Formula & Symmetry & Case & Method & Result & observed \\
\hline
W2S3Se & P-3m1 & - & HSE06@PBE & computed minimum direct energy gap 1.532 eV & - \\
cubic perovskite lead hafnium oxide & - & starting from the Pm-3m structure & PBEsol & average volume per atom 14.0 Å³/atom & PbHfO3 (Pbam): volume 14.10 Å³/atom (100 K, diffraction) \\
TiZr$_{2}$HfSe$_{8}$ & P2/m & -0.5% equibiaxial strain in (100) & rev-vdW-DF2 & average volume per atom 24.0 Å³/atom & - \\
ZrTi3Si4 & Pmmm & - & PBEsol & enthalpy of formation -0.60 eV per atom & - \\